Computed values

With revTPSS, we obtain for gamma-MgAgSb an average DOS within approximately ±0.2 eV of the Fermi level of 0.161 states/eV per atom and an average Fermi velocity of 7.117 10⁵ m/s.
With DFT (LDA), we obtain for CaCu5-type SrCu5 a volume per atom of 14.8 A^3/atom. In experiments on it, the volume is 16.21 Å³/atom (diffraction).
Calculations on NaCl-type BaS (+1.5% isotropic strain within the (111) plane) with RPBE yield a CBM effective mass of 0.47 mₑ.
With PET-OMAD-S (machine-learned potential), we obtain for cubic NbO in Pm-3m (pressure: 3 GPa) (remark: without LO-TO splitting) a top zone-centre optical mode of 498 cm-1.